Calculated properties

When InScO3 (space group R32) (+1.5% shear strain between [1-100] and [0001]) is calculated with DFT (PBEsol), the mean distance to the nearest neighbour is 2.093 Å, the shortest distance from In to its first shell of neighbours is 2.117 Å and the longest distance from In to its first shell of neighbours is 2.287 Å.
When 6H-silicon carbide (uniaxially strained by +1% along [11$\bar{2}$0]) is calculated with WC (remark: doubtful: the k-points may have missed a band edge, or a crossing of bands), the mean electron effective mass is 0.49 electron masses. As measured, unstrained SiC (6H, P63mc) has an electron mass of 0.61 m_e.
When Ga1 In1 P2 (space group P3m1, #156) ((0001)-plane biaxial strain: +1.6%, cell clamped out of plane) is calculated with GFN1-xTB (tight binding), the lowest optical phonon at the zone centre (negative if imaginary) is 57.23 cm⁻¹.
When Al1 In1 N2 (space group P3m1, #156) is calculated with WC, the volume is 13 Å³ per atom.
When C2 Nb1 Ta1 (space group R$\bar{3}$m, #166) is calculated with DFT (PBE), the density of states within about 0.2 eV of the Fermi level is 0.334 states/eV per atom and the mean Fermi velocity is 7.526 10⁵ m/s.
When F5 Mn2 O1 (space group Pc, #7) is calculated with PBE+U, the lattice constant a is 5.283 Å, the lattice constant b is 5.094 Å, the lattice constant c is 7.558 Å and the β of the conventional cell is 93.40 °.
When GeSi5N8 (space group Pm) (-3.6% biaxial strain in the (100) plane, other dimensions held) is calculated with DFT (PBEsol) (remark: without LO-TO splitting), the highest zone-center phonon frequency is 1126 cm⁻¹.
We ran PBE+U on Al1 Cr1 Cs1 O4 (space group Imm2, #44) and found that its lattice constant a is 5.737 Å, its lattice constant b is 9.068 Å and its lattice constant c is 9.968 Å.
When LaBi (space group Fm-3m) (on the lattice of LaSb) is calculated with DFT (PBE), the elastic constant C44 is 16.33 GPa.
We ran r2SCAN meta-GGA on fluorite zirconia and found that its static dielectric constant is 40. Experimentally, ZrO2 (Fm-3m) has a static permittivity of 27.2 (cubic).
When Cs1 Fe1 S2 (space group Immm, #71) is calculated with MACE-MPA-0 (machine-learned potential), the volume is 27 Å³ per atom. When it is measured, the volume is 28.79 Å³/atom (diffraction).
When B3 C3 Ce1 (space group R3m, #160) ((0001)-plane biaxial strain: +3%, cell clamped out of plane) is calculated with DFT (PBEsol), the net magnetic moment is 0.1 μB per atom.
When delafossite CuInO2 (space group R-3m) is calculated with PET-OMat-S (machine-learned potential), the volume is 14 Å³ per atom. As measured, it has a volume of 13.60 Å³/atom (diffraction).
When Hf7 N8 Zr1 (space group P$\bar{6}$m2, #187) is calculated with MACE-MPA-0 (machine-learned potential), the elastic constant C44 is 125.7 GPa, the Poisson's ratio (Hill average) is 0.264, the longitudinal speed of sound in a polycrystal is 6.005 km/s, the transverse speed of sound in a polycrystal is 3.401 km/s and the elastic Debye temperature is 495.3 K.
When Ge3 Pt8 Si1 (space group Pmm2, #25) is calculated with LAK (remark: doubtful: it includes the strain energy of another functional's geometry), the formation energy is -0.2 eV per atom.
We ran DFT (PBE) on Al2 Si2 Sr1 (space group P$\bar{3}$m1, #164) (+2% uniaxial deformation along [0001], cell otherwise fixed) and found that its density of states within about 0.2 eV of the Fermi level is 0.120 states/eV per atom, its energy relative to the unstrained cell is 2.648 meV/atom and its uniaxial stress, positive in tension is 1.946 GPa.